Computed values

| compound | space group | case | theory | remark | volume per atom [Å3/atom] | measured |
|---|---|---|---|---|---|---|
| Al<sub>2</sub>In<sub>4</sub>NSb<sub>5</sub> | Pm, No. 6 | - | DFT-PBEsol | - | 28.8 | - |
| gallium aluminum phosphide (Ga<sub>2</sub>AlP<sub>3</sub>) | P3m1, No. 156 | +1% biaxial strain in the (0001) plane | DFT-r2SCAN | - | 20.6 | - |
| Ca5VO6 | C2/m | -1% uniaxial strain along [010] | DFT-HSE06 | not the ground state | 13.0 | - |
| D022 Ni<sub>3</sub>V | I4/mmm, No. 139 | - | DFT-r2SCAN | - | 10.9 | volume 11.31 Å³/atom (diffraction) |
| TaNb2RuN4 | Pmm2 | - | DFT-r2SCAN | - | 10.6 | - |
| Ba1 Ca2 O1 P2 Sr1 | I4mm, no. 107 | - | DFT-PBEsol | - | 23.9 | - |
| lithium yttrium phosphide (Li<sub>3</sub>YP<sub>2</sub>) | P-3m1, No. 164 | - | MS2 | - | 15.7 | - |
| cadmium selenide (CdSe) | R3m, No. 160 | - | PET-MAD-S 1.6 (machine-learned potential) | - | 28.8 | CdSe (P63mc): volume 28.05 Å³/atom (diffraction) |
| lanthanum nickel phosphide (LaNi<sub>2</sub>P<sub>2</sub>) | I4/mmm, No. 139 | - | DFT-PBEsol | - | 14.9 | volume 15.47 Å³/atom (diffraction) |
| Cs2HgSe | Fm-3m | - | vdW-DF | - | 40.8 | - |
| Mg-Ta-Ti compound MgTa<sub>2</sub>Ti | P4/mmm, No. 123 | - | DFT-r2SCAN | - | 18.3 | - |
| ScKSeTe | R3m, No. 160 | - | DFT-PBEsol | - | 28.1 | - |
| Ba2Zn2SiIn | P-6m2 | - | DFT-HSE06 | - | 30.3 | - |
| Sb<sub>4</sub>O<sub>7</sub> | P-1, No. 2 | - | r²SCAN+D3(BJ)-ATM | - | 14.6 | - |
| NaSbTe2 | R3m | - | DFT-PBEsol | - | 31.4 | - |
| sodium silver fluoride (NaAgF<sub>2</sub>) | P6<sub>3</sub>/mmc, No. 194 | - | DFT-r2SCAN | - | 13.1 | - |